When perovskite KMgF3 [Pm-3m] is calculated with hybrid DFT (HSE06), the mean atomic volume is 12.8 A^3/atom. As measured, KMgF3 (Pm-3m) has a volume of 12.67 Å³/atom (diffraction).

When Ba2GaSe4 [P21/c] is calculated with PBE0, the calculated bandgap energy is 2.73 eV. Experimentally, it has a band gap of 1.63 eV (UV/vis/NIR diffuse reflectance).

We ran OFR2 on rocksalt strontium telluride and found that its isotropic modulus of rigidity is 22.9 GPa, its polycrystalline elastic modulus E is 56.8 GPa, its polycrystalline Poisson's ratio ν is 0.242, its C11 is 88.3 GPa, its C12 is 10.8 GPa and its C13 is 10.8 GPa.

When cadmium(II) chloride [R$\bar{3}$m, no. 166] is calculated with r2SCAN-L, the ΔH$_{f}$ is -1.33 eV per atom. Experimentally, it has a formation enthalpy of -391 kJ/mol (298 K, thermochemical tables).

When α-strontium metatantalate is calculated with BEEF-vdW, the calculated direct gap E$_{g}$^dir is 3.40 eV. In experiments on it, the band gap is 4.4 eV (orthorhombic).

When Mg$_{7}$Si$_{4}$O$_{14}$(OH)$_{2}$ [C2, no. 5] is calculated with r2SCAN+D4, the calculated bandgap energy is 5.42 eV.

When VOCl [Pmmn] is calculated with r2SCAN+D4 (remark: in its own antiferromagnetic order), the total magnetic moment per atom is 0.00 μ_B/atom.

When potassium fluoride [Fm$\bar{3}$m, no. 225] is calculated with HSEsol, the mean atomic volume is 18.4 A^3/atom. Experiment gives it a volume of 19.11 Å³/atom (diffraction).